TaZrSi₄ [F222] was studied in PBEsol, where its formation energy equals -0.62 eV per atom.

Within PBEsol+D3, Cu5ClBr4 [I4/mmm] is found to have a calculated minimum vertical band gap of 1.519 eV.

Within PBE, ordered Sc₀.₅Al₀.₅BN₂ [P-42m] is found to have a Debye temperature Θ_D from the average sound velocity of 748.7 K.

Within PET-OMat-S (machine-learned potential), Co₂HfSc [P4/mmm] (ordering with P4/mmm symmetry, 67% of pairs unlike) is found to have a polycrystalline shear modulus in the Voigt-Reuss-Hill approximation of 60.11 GPa, a VRH-averaged elastic modulus E of 155.9 GPa, a largest normal-mode wavenumber at the simulation cell's Brillouin-zone center of 273.2 cm^-1, an energy relative to the ordered Fm-3m structure of -3.317 meV atom⁻¹, a Poisson's ratio (Voigt–Reuss–Hill average) of 0.297 and a polycrystalline longitudinal sound velocity of 4.774 km s⁻¹.

rock-salt ZrN [Fm-3m] (-0.8% uniaxial strain along [001]) was studied in SevenNet-l3i5 (machine-learned potential), where its strain energy equals 1.043 meV atom⁻¹ and its uniaxial stress σ (positive in tension) equals -3.455 GPa.

An isolated sheet of Bi₂MgSe₄ was studied in PBE, where its CBM depth below vacuum equals 3.87 eV.

As measured, SiO2 (P42/mnm) has a volume of 7.75 Å³/atom (diffraction). stishovite (SiO2) [P42/mnm] was studied in PBE, where its cell volume per atom equals 8.0 Å³/atom.

As measured, unstrained GeTe (R3m) has an optical gap of 0.5 eV. Within PBEsol, alpha-GeTe [R3m] (+0.8% isotropic strain within the (0001) plane) is found to have a calculated E_gap of 0.46 eV.

Fe2OF3 [Cmcm] (+0.5% biaxial strain in the (001) plane) was studied in PBE (remark: not the ground state), where its unit-cell edge length a equals 7.109 angstrom, its cell length b equals 6.672 angstrom, its c lattice constant equals 6.146 angstrom, its D_calc equals 4.208 g cm⁻³, its average nearest-neighbor distance equals 2.006 angstrom and its min. Fe–1NN distance equals 1.902 angstrom.

ordered Mg₀.₅Hg₀.₂₅Zn₀.₂₅O [P4mm] was studied in SevenNet-l3i5 (machine-learned potential), where its bulk modulus equals 111 GPa.

Within PBEsol, InGaAsBi [Pmm2] (remark: doubtful) is found to have an average DOS within approximately ±0.2 eV of the Fermi level of 0.110 states/eV per atom.

LaMnO3 [Pnma] (+1.6% biaxial strain in the (001) plane) was studied in SevenNet-l3i5 (machine-learned potential), where its strain energy equals 3.587 meV atom⁻¹ and its average in-plane stress (σ_xx + σ_yy)/2 (tensile > 0) equals 2.787 GPa.

Ni₂MnCo₂W₅ [P4/mmm] was studied in r2SCAN, where its average DOS within approximately ±0.2 eV of the Fermi level equals 1.141 states/eV per atom.

As measured, K2SiF6 (Fm-3m) has a highest zone-centre phonon of 740 cm⁻¹ (powder, infrared absorption in Nujol mull). hieratite (K₂SiF₆) was studied in r2SCAN (remark: without LO-TO splitting), where its top zone-centre optical mode equals 733 cm^-1.

Within HSE06@PBE, ZrBaO₂Se [P4/mmm] (external pressure of 10 GPa) is found to have a calculated minimum vertical band gap of 3.136 eV.

As measured, In2HgS4 (Fd-3m) has a smallest direct gap of 1.75 eV (optical reflection). spinel In₂HgS₄ was studied in HSE06, where its calculated minimum vertical band gap equals 1.821 eV.

When unstrained Zr0.5Ti0.5O2 (alloy, Pbcn) is measured, the band gap is 3.65 eV (diffuse reflectance at room temperature). Within LDA, ordered Zr₀.₅Ti₀.₅O₂ [Cmmm] (-1.6% isotropic strain within the (100) plane) is found to have a calculated minimum vertical band gap of 2.315 eV.

Within PBE+D3(BJ), VWS3Se [P3m1] (on the lattice of TaWS3Se) is found to have an average nearest-neighbor distance of 2.419 angstrom and an average V-site bond length (6 nearest neighbors) of 2.379 angstrom.

Within PBE, AgCd [P4/mmm] is found to have an elastic modulus C13 of 74.35 GPa, an elastic modulus C33 of 75.59 GPa, an elastic modulus C44 of 45.70 GPa, a Poisson's ratio (Voigt–Reuss–Hill average) of 0.409, a polycrystalline longitudinal sound velocity of 3.150 km s⁻¹ and a v_t (polycrystal) of 1.236 km s⁻¹.

V₈KO₁₃ [P1] was studied in PBE+U, where its formation energy equals -2.47 eV per atom.

Co₃Ti₃Si₂Ge [P-6] (+2% isotropic strain within the (0001) plane) was studied in PBE, where its ε_zz (z normal to the (0001) plane) equals -2.364 %.

An isolated sheet of Sb₂Se₂Te (strained +3% along both in-plane axes) was studied in HSE06@PBE (remark: doubtful), where its CBM depth below vacuum equals 4.62 eV.

Mn₂PCl [P3m1] (opposite spins on successive (0001) layers) was studied in PBEsol, where its average DOS within approximately ±0.2 eV of the Fermi level equals 0.843 states/eV per atom, its average electron speed at the Fermi level equals 1.508 10⁵ m/s, its degree of spin polarisation around E_F equals 8.48 %, its maximum site-projected spin moment equals 3.329 μB and its total energy relative to the ferromagnetically initialized calculation equals -4.77 meV per Mn atom.

RbLiTa2O6 [Fm-3m] (at 5 GPa) was studied in AM05, where its cell volume per atom equals 12.3 Å³/atom.

Experimentally, LiCl (Fm-3m) has a volume of 17.00 Å³/atom (diffraction). wurtzite LiCl was studied in SevenNet-l3i5 (machine-learned potential), where its cell volume per atom equals 21.2 Å³/atom.

Al₂ScYO₆ [P-3m1] (-0.5% isotropic strain within the (10-10) plane) was studied in PBE, where its calculated E_gap equals 3.85 eV.

ordered GaTe₀.₅Se₀.₅ [P-6m2] (external pressure of 2 GPa) was studied in rVV10, where its lowest zone-centre optic mode frequency (negative when imaginary) equals 27.15 cm^-1.

In the lab, AlNi (Pm-3m) shows a bulk modulus of 158 GPa. B2 AlNi [Pm-3m] was studied in SevenNet-0 (machine-learned potential), where its bulk modulus equals 172 GPa.

Within PBEsol, Ni₃RuSi₈ [C2/m] is found to have a D_calc of 5.174 g cm⁻³, an average nearest-neighbor distance of 2.338 angstrom, a unit-cell edge length a of 12.82 angstrom, a cell length b of 3.821 angstrom, a c lattice constant of 6.677 angstrom and an angle β between the conventional lattice vectors a and c of 99.94 degrees.

TlMn₃Te₃ [P6₃/m] was studied in PBEsol, where its formation energy equals -0.18 eV per atom.

Within PBEsol, CuTiSb [P6₃/mmc] is found to have a formation energy of -0.22 eV per atom.

GeTi₂O₆ [C222] was studied in SevenNet-l3i5 (machine-learned potential), where its lowest zone-centre optic mode frequency (negative when imaginary) equals -31.91 cm^-1.